PW91 run on perovskite SrVO3, (110)-plane biaxial strain: -1.5% finished: density of states N(E) averaged over approximately EF ± 0.2 eV = 0.330 states/eV per atom
r²SCAN+rVV10 run on RuCo3Si4 [R3] finished: density of states N(E) averaged over approximately EF ± 0.2 eV = 0.406 states/eV per atom, spin polarisation near the Fermi level = -50.18 %, largest atomic spin magnetic moment = 0.487 μ_B
optB88-vdW run on HfCoGa5 [P4/mmm], (001)-plane biaxial strain: -0.5% finished: density of states N(E) averaged over approximately EF ± 0.2 eV = 0.384 states/eV per atom, strain energy = 0.537 meV atom⁻¹, mean in-plane stress σ∥ (positive = tensile) = -1.033 GPa
PBEsol run on MnP-type NiSi [Pnma], +1% biaxial strain in the (001) plane finished: density of states N(E) averaged over approximately EF ± 0.2 eV = 0.274 states/eV per atom
LDA run on CaV2As2 [P-3m1], +1.5% biaxial strain in the (0001) plane, other dimensions held finished: density of states N(E) averaged over approximately EF ± 0.2 eV = 0.477 states/eV per atom, strain energy = 6.295 meV atom⁻¹, mean in-plane stress σ∥ (positive = tensile) = 3.475 GPa
PBE run on LaMnAu2 [P4/mmm], +2% biaxial strain parallel to (001), zero out-of-plane strain finished: density of states N(E) averaged over approximately EF ± 0.2 eV = 0.698 states/eV per atom, average Fermi velocity = 4.185 10⁵ m/s, spin polarisation near the Fermi level = -27.45 %, largest atomic spin magnetic moment = 3.998 μ_B
PBE run on TiMoN2 [P-6m2], under 6 GPa finished: density of states N(E) averaged over approximately EF ± 0.2 eV = 0.342 states/eV per atom, average Fermi velocity = 2.068 10⁵ m/s
rSCAN run on zinc blende NiO finished: density of states N(E) averaged over approximately EF ± 0.2 eV = 0.737 states/eV per atom, average Fermi velocity = 2.035 10⁵ m/s, spin polarisation near the Fermi level = -99.98 %, largest atomic spin magnetic moment = 1.628 μ_B; vs measured: NiO (rocksalt (cubic), antiferromagnetic, Fm-3m): ordered moment = 1.77 μB (for Ni)
PBE run on LaNiSi2 [Cmcm] finished: density of states N(E) averaged over approximately EF ± 0.2 eV = 0.446 states/eV per atom
RPBE+SOC run on ZrTa2C2Si [P-3m1] finished: density of states N(E) averaged over approximately EF ± 0.2 eV = 0.586 states/eV per atom
WC run on RuCo [P3m1], +1.6% uniaxial strain parallel to [0001] finished: density of states N(E) averaged over approximately EF ± 0.2 eV = 1.035 states/eV per atom, spin polarisation near the Fermi level = -10.73 %, largest atomic spin magnetic moment = 1.439 μ_B
PBE+D3 run on HgMgSeTe [R3m] finished: density of states N(E) averaged over approximately EF ± 0.2 eV = 0.343 states/eV per atom, average Fermi velocity = 4.382 10⁵ m/s
SCAN run on ErGa2 [P6/mmm], (10-10)-plane biaxial strain: -0.5% finished: density of states N(E) averaged over approximately EF ± 0.2 eV = 0.767 states/eV per atom, average Fermi velocity = 3.653 10⁵ m/s, spin polarisation near the Fermi level = -54.93 %, largest atomic spin magnetic moment = 2.989 μ_B
PBEsol run on Cd2SSe [R-3m] (remark: doubtful) finished: density of states N(E) averaged over approximately EF ± 0.2 eV = 0.114 states/eV per atom
r2SCAN run on Sr2Pd2In [C2/c], (100)-plane biaxial strain: +3% finished: density of states N(E) averaged over approximately EF ± 0.2 eV = 0.408 states/eV per atom, strain energy = 11.23 meV atom⁻¹, mean in-plane stress σ∥ (positive = tensile) = 2.290 GPa
TPSS run on Ag2Nb2O3Se3 [R3] finished: density of states N(E) averaged over approximately EF ± 0.2 eV = 0.516 states/eV per atom
vdW-DF-cx run on rock-salt YSe [Fm-3m], at 3 GPa finished: density of states N(E) averaged over approximately EF ± 0.2 eV = 0.471 states/eV per atom, average Fermi velocity = 8.912 10⁵ m/s
r2SCAN run on Ba2PVO6 [P4/mmm] finished: density of states N(E) averaged over approximately EF ± 0.2 eV = 0.224 states/eV per atom, spin polarisation near the Fermi level = 78.94 %, largest atomic spin magnetic moment = 1.391 μ_B
PBE run on LiCu [R-3m], on the lattice of LiAu finished: density of states N(E) averaged over approximately EF ± 0.2 eV = 0.359 states/eV per atom, average Fermi velocity = 8.935 10⁵ m/s
PBEsol run on Rb3Bi2 [C2/c], constrained to the Cs3Bi2 lattice finished: density of states N(E) averaged over approximately EF ± 0.2 eV = 1.005 states/eV per atom
RPBE run on B2 ScPt finished: density of states N(E) averaged over approximately EF ± 0.2 eV = 0.625 states/eV per atom, average Fermi velocity = 6.893 10⁵ m/s, Hill-averaged shear modulus GH = 41.10 GPa, VRH Young's modulus = 111.4 GPa, elastic stiffness c11 = 168.6 GPa, elastic stiffness c12 = 108.1 GPa
PBE run on Mg2ScTa [Pmm2], +2.4% biaxial strain in the (001) plane finished: density of states N(E) averaged over approximately EF ± 0.2 eV = 0.911 states/eV per atom
PW91 run on CuS [P42/mmc] finished: density of states N(E) averaged over approximately EF ± 0.2 eV = 0.390 states/eV per atom, average Fermi velocity = 6.233 10⁵ m/s
PBE run on CaLa2HfZn4 [R-3m], +2% uniaxial strain parallel to [0001] finished: density of states N(E) averaged over approximately EF ± 0.2 eV = 0.976 states/eV per atom, strain energy = 2.431 meV atom⁻¹, applied uniaxial stress (σ > 0 for tension) = 1.549 GPa